Compound & Symmetry & System & experiment & Theory & Remark & Calculated band gap [eV] \\
\hline
F$_{6}$HgMgNa$_{2}$ & R3 & R3 order with 77% unlike pairs & - & DFT (r2SCAN) & - & 3.3 \\
3R-moly disulfide & R3m & +1.5% shear strain between [1-100] and [0001] & - & r2SCAN+rVV10 & - & 1.1 \\
delafossite silver indium oxide & - & - & band gap 2.1 eV (3-layer polytype, powder, diffuse reflectance) & DFT-LDA & - & 0.3 \\
Mg$_{2}$Pb$_{5}$S$_{5}$Se$_{2}$ & Cm & -1% uniaxial strain along [010] & - & GW (G₀W₀@PBEsol) & - & 0.8 \\
BiF$_{6}$In & R$\bar{3}$ & - & - & sX-LDA & doubtful: it relaxed to a cell whose proportions differ from the given one's by over 8% & 5.5 \\
C$_{5}$H$_{5}$BO$_{4}$ & P2$_{1}$/c & -1.2% biaxial strain in the (001) plane & - & HSE06+D3(BJ) & - & 3.6 \\
AgAlTe2 & I-42d & - & band gap 2.2 eV (chalcopyrite) & DD-r2SCANH & - & 2.3 \\
As$_{2}$BrCa$_{4}$H & R$\bar{3}$m & R-3m order with 40% unlike pairs & - & hybrid DFT (HSE06) & - & 2.1 \\